Task: estimate the GGA-PBEsol result for Zr3C2 (P63/mmc).
Answer: average DOS within approximately ±0.2 eV of the Fermi level 0.237 states/eV per atom

Q: What does SevenNet-0 (machine-learned potential) give for ordered Mg<sub>0.5</sub>Zn<sub>0.5</sub>CuO<sub>2</sub> (P3m1, no. 156)?
A: The volume per atom is 12 Å³/atom.

Task: estimate the GGA-PBE result for Rb<sub>2</sub>Te (Fm-3m, no. 225) (in the Rb<sub>2</sub>Se lattice).
Answer: lowest zone-centre optic mode frequency (negative when imaginary) 87.30 cm-1

Task: estimate the GGA-PBEsol result for Ti<sub>6</sub>Ni<sub>16</sub>Ge<sub>7</sub> (Fm-3m, no. 225) (+2.4% equibiaxial strain in (110)).
Answer: calculated VBM–CBM gap 0.0 eV

Task: estimate the TPSS result for Si4GeSn3 (P2) (+2% uniaxial strain along [010]).
Answer: average DOS within approximately ±0.2 eV of the Fermi level 0.033 states/eV per atom

Q: What does WC give for Hf<sub>2</sub>SiNb<sub>2</sub>N<sub>5</sub> (Immm, no. 71)?
A: The average DOS within approximately ±0.2 eV of the Fermi level is 0.361 states/eV per atom.

Task: estimate the r²SCAN result for ordered Hf<sub>0.2</sub>Zr<sub>0.8</sub>N (R-3m, no. 166) (remark: doubtful: it includes the strain energy of another functional's geometry).
Answer: E<sub>form</sub> -2.0 eV atom⁻¹

Q: What does PBE0@PBE give for AlB<sub>7</sub>N<sub>6</sub>P<sub>2</sub> (Cm, no. 8) (at a pressure of 3 GPa)?
A: The calculated VBM–CBM gap is 2.1 eV.

Task: estimate the LDA result for Zn<sub>2</sub>HgS<sub>2</sub>Se (Cm, no. 8) (remark: doubtful).
Answer: one-third of the trace of the high-frequency dielectric tensor 8.161 and long-wavelength refractive index n<sub>∞</sub> averaged over polarisation directions 2.857

Task: estimate the rev-vdW-DF2 result for KI (Cmcm, no. 63) (in the TlI lattice).
Answer: mean nearest-neighbor separation 3.405 Å and average distance from the K site to its 9 nearest neighbors 3.653 Å

Q: What does r²SCAN give for ordered AlP<sub>0.5</sub>As<sub>0.25</sub>Sb<sub>0.25</sub> (P-42m, no. 111)?
A: The volume per atom is 23 Å³/atom.

Experiment gives BiFeO3 (R3c) an ordered moment of 3.9 μB (for Fe, give or take 0.2, including the spin that spreads onto neighbouring oxygen, at 5 K, by inelastic neutron scattering, on a single crystal).
Task: estimate the GGA-PBE result for rhombohedral BiFeO3 (R3c) (remark: not the ground state).
Answer: average DOS within approximately ±0.2 eV of the Fermi level 0.603 states/eV per atom, spin polarization P close to the Fermi level -56.80 % and maximum local spin moment 3.357 μB